r2SCAN meta-GGA predicts that CaSO4 in I41/a has a volume of 11.4 Å³ per atom. Experimentally, CaSO4 (Cmcm) has a volume of 12.72 Å³/atom (diffraction). r2SCAN meta-GGA gives TaLiN2 in P-3m1 a density of 7.86 g/cm³, an energy above competing phases of 143 meV/atom and a cohesive energy of 5.91 eV/atom. r2SCAN meta-GGA gives SnRh2BaGe in P4/nmm a volume of 22.9 Å³ per atom. r2SCAN+U predicts that Mn3O8 in P-3 has a volume of 13.2 Å³ per atom. r2SCAN meta-GGA predicts that Zr2TiFe3Si3 in Ima2 has a volume of 14.6 Å³ per atom. r2SCAN meta-GGA gives Fe5Se6 in Pmm2 a largest atomic moment of 3.22 μB, a magnetisation of 0.00 T and a lead of parallel spins over the best other order of -357 meV per magnetic atom. r2SCAN meta-GGA predicts that AgBa2TeO6 in I4/m has an energy of formation of -1.88 eV per atom. r2SCAN+U predicts that CoEr2BaO5 in Immm has a density of 8.35 g/cm³ and an energy above competing phases of 17 meV/atom. r2SCAN meta-GGA predicts that CsRb2NaW2O8 in P-3m1 has a density of 5.09 g/cm³, an energy above competing phases of -4 meV/atom and a cohesive energy of 5.35 eV/atom. PET-MAD, Reuss's bound at 300 K (on a structure that the potential relaxed and DFT didn't) gives Cu3La3Sb4 in I-43d a Reuss bulk modulus at 300 K by a learned potential of 62 GPa. r2SCAN meta-GGA gives Fe4PaP12 in Im-3 a calculated band gap of 0.16 eV. r2SCAN meta-GGA gives Os3Zr5C in P4/nmm an energy above competing phases of 25 meV/atom. r2SCAN meta-GGA gives BaCs2I4 in I-42d an energy of formation of -1.91 eV per atom. HSE06 hybrid DFT gives Mo2SiSe6 in P2 a calculated band gap of 1.88 eV. r2SCAN meta-GGA predicts that Lu2C in R-3m has an energy of formation of -0.48 eV per atom. vdW-DF-cx predicts that alpha-LaS2 has an energy of formation of -2.01 eV per atom. As measured, LaS2 (phase not stated) has a formation enthalpy of -656 kJ/mol (298 K). HSE06 hybrid DFT predicts that NbLu2NaO6 in Pc has a calculated band gap of 5.16 eV. r2SCAN meta-GGA predicts that PbSr2O4 in Pbam has a density of 6.75 g/cm³, an energy above competing phases of -41 meV/atom and a cohesive energy of 4.81 eV/atom. r2SCAN+U+rVV10 predicts that Mo3VO6 in R3 has an energy of formation of -2.08 eV per atom. HSE06 hybrid DFT gives YH2Cl in R-3m a calculated band gap of 2.47 eV. a learned potential, which relaxed it where DFT didn't predicts that Fe3TlK2O6 in P1 has a volume, as a learned potential alone relaxes it of 17.41 Å³ per atom, a formation energy, as a learned potential alone relaxes it of -1.588 eV per atom and an energy above rivals, as a learned potential alone relaxes it of 62 meV per atom. r2SCAN meta-GGA gives RbMo3Se3 in P63/m an energy of formation of -0.86 eV per atom. r2SCAN+D4 predicts that P2Cl5OF in P-1 has a net moment of 0.00 μB per atom. r2SCAN+U gives MnLiO2 in P-421m a density of 4.18 g/cm³ and an energy above competing phases of 55 meV/atom. In experiments on MnLiO2 (orthorhombic, Pmmn), the density is 4.2 g/cm³. DFT (PBE) gives GaTa4P4Te4 in F-43m a density of 6.93 g/cm³, an energy above competing phases of 378 meV/atom, a cohesive energy of 4.80 eV/atom and a states at Fermi level of 0.40 per eV per atom. HSE06 hybrid DFT gives quartz-type GeO2 a calculated least direct gap of 5.53 eV. Experimentally, it has a band gap of 6.6 eV (hexagonal, quartz type). HSE06 with spin-orbit coupling gives PdCl2 in C2/m a calculated band gap of 2.23 eV. HSE06 hybrid DFT gives HgTl2Te2 in Ibam a calculated band gap of 0.50 eV. r2SCAN meta-GGA predicts that BeCo2Zr2Si in Pmc21 has a largest atomic moment of 0.14 μB, a magnetisation of 0.01 T, a size of the spin polarisation at Fermi level of 1 % and a lead of parallel spins over the best other order of 0.0 meV per magnetic atom. r2SCAN+rVV10 gives monoclinic HoO2H a volume of 10.7 Å³ per atom. GW (G0W0@r2SCAN) predicts that TaLi2CsS4 in Ama2 (start: r²SCAN) has a calculated band gap of 4.83 eV. r2SCAN meta-GGA gives MoSmO4Cl in C2/m a volume of 18.2 Å³ per atom.